DFT results

- Pd₃PtGe₄ (Pm): PET-MAD-S 1.6 (machine-learned potential) E_form -0.4 eV/atom
- CuBSSe (Cc): r²SCAN (remark: without LO-TO splitting) highest optical phonon frequency at Γ 630 cm-1
- YbNi4Zn (F-43m): MACE-MPA-0 (machine-learned potential) B0 123 GPa
- ScCuAl₂ (C2/m): optPBE-vdW volume per atom 17 Å3/atom
- BaPbHf2O6 (Cm): r²SCAN CBM effective mass 0.57 m_e
- ordered Ga₀.₂₅Al₀.₇₅As₀.₅Sb₀.₅ (P3m1): GGA-PBEsol E_form -0.2 eV/atom
- ordered Cd₀.₂₅Zn₀.₇₅S₀.₇₅Se₀.₂₅ (R3m): GGA-PBEsol Debye temperature derived from elastic moduli 289.7 K
- SrPtSe₆ (P1̄): TASK direction-averaged hole mass mh (harmonic mean) 0.573 m_e
- Sr2CdO2Br2 (C2/m): RS-DDH computed band gap 5.4 eV
- La2YScO8 (Cm): GGA-PBEsol B0 143 GPa
- cubic cesium cadmium chloride: MS-PBEl computed Eg (direct) 2.573 eV [experiment: CsCdCl3 (P63/mmc): optical gap = 4.75 eV (optical absorption)]
- ordered GeS₀.₄Se₀.₆ (R3̄m): r²SCAN E_form -0.1 eV/atom
- Al₃BNP₃ (Cm): SOGGA volume per atom 15 Å3/atom
- BeZnGe₂As₄ (I4̄), [110] axis strained uniaxially by -1%: WC volume per atom 21 Å3/atom
- LaPtIrGe₂ (I4̄m2): r²SCAN bulk resistivity at room temperature 71 μΩ-cm
- Ti₂RuAl (Immm): MS0 E_form -0.5 eV/atom